First-principles data

crystal; space group; system; method; remark; calculated band-gap energy [eV]; expt.
tetragonal La2SrS2F4; I4/mmm, tetragonal; ε_biax = +1% in the (001) plane; GW (G0W0@HSE06); -; 3.71; -
monoclinic ordered Ge0.625Si0.375; Cm, monoclinic; ε_biax = +2% in the (010) plane; B3LYP+SOC; doubtful: the k-points may have missed a band edge, or a crossing of bands; 1.15; -
tetragonal In2AgZr; P4/mmm, tetragonal; -; HSE06; -; 0.00; -
rhombohedral WZr2C2; R3m, rhombohedral; -; HSE06; -; 0.00; -
rhombohedral ordered MoS1.75Te0.25; R3m, rhombohedral; -; HSE06; doubtful: the run may have ended in a false, metastable or unconverged electronic or spin state; 0.00; -
α-InCuSe2; -; uniaxial [110] strain of +1.6%; r2SCAN0; -; 1.59; unstrained InCuSe2 (chalcopyrite, I-42d): band gap 1.0 eV (direct)
trigonal PtKO6I; P312, trigonal; -; mTASK; -; 3.05; -
monoclinic MgSrBaB2O6; Cm, monoclinic; -; r2SCAN+D3(BJ); -; 5.51; -
tetragonal CuSrPF; P4/nmm, tetragonal; -; HSE06; -; 0.00; -
rhombohedral BAl3AsSb3; R3m, rhombohedral; -; HSE06; -; 0.41; -
rhombohedral TlBa2IO6; R3, rhombohedral; with the lattice vectors of Sr2TlIO6; MS-PBEl; -; 1.75; -
rhombohedral Zn5S2SeTe2; R3m, rhombohedral; uniaxial [1-100] strain of +0.5%; PBEsol; -; 0.31; -
rhombohedral CaSrC2O6; R-3, rhombohedral; -; MS2; -; 5.44; -
tetragonal AgCsI2; P4/nmm, tetragonal; with the lattice vectors of CsAgBr2; DSH+SOC; -; 3.08; -
monoclinic ThCdLi2Te4; P2/m, monoclinic; -; DSH; -; 1.42; -
orthorhombic ordered AlAs0.25Sb0.75; Amm2, orthorhombic; at a pressure of 2 GPa; TASK; -; 1.63; -
orthorhombic GaIn4AsSb4; Imm2, orthorhombic; ε_biax = -1.2% in the (001) plane; PBEsol; -; 0.00; -
tetragonal TiRu5Si4; P4/mmm, tetragonal; -; HSE06; -; 0.00; -
trigonal AlIn5P4As2; P3m1, trigonal; -; RS-DDH; -; 0.68; -
NO2; Im-3; at 4 GPa; HSE06+D3; -; 4.46; -
tetragonal CoNbTi4; P4/mmm, tetragonal; shear strain of +4.5% between the [001] and [100] directions; HSEsol; -; 0.00; -
BaLaAuS3; Cmcm; on the lattice of BaLaAgS3; HSE06; -; 2.56; -
tetragonal GaLiS2; I-42d, tetragonal; -; r2SCAN+D4; -; 3.68; GaLiS2 (Pna21): band gap 3.93 eV (300 K, optical absorption)
orthorhombic NbTaZr2Ge2; Immm, orthorhombic; ε_biax = -1.5% in the (001) plane; HSE06; -; 0.00; -
fcc Cu; -; -; HISS; -; 0.00; band gap 0 eV (a metal, no gap)
rhombohedral Sn3CSi; R3m, rhombohedral; -; HSEsol; -; 0.00; -
tetragonal SnAlCuTe4; I-4, tetragonal; -; evGW@r2SCAN; -; 1.11; -
triclinic ordered Ba2.5Ca1.5Cd; P1, triclinic; -; r2SCAN; -; 0.00; -
rhombohedral Ag6TeS6; R-3m, rhombohedral; -; WC; -; 0.00; -
tetragonal Au2La4O; I4/mmm, tetragonal; -; HSE12s; -; 0.00; -
cubic WSe3; Pm-3m, cubic; -; HSE12; -; 0.00; -
rhombohedral Zn2Be3SeTe4; R3m, rhombohedral; uniaxial [11-20] strain of -1.5%; HSE06; -; 2.12; -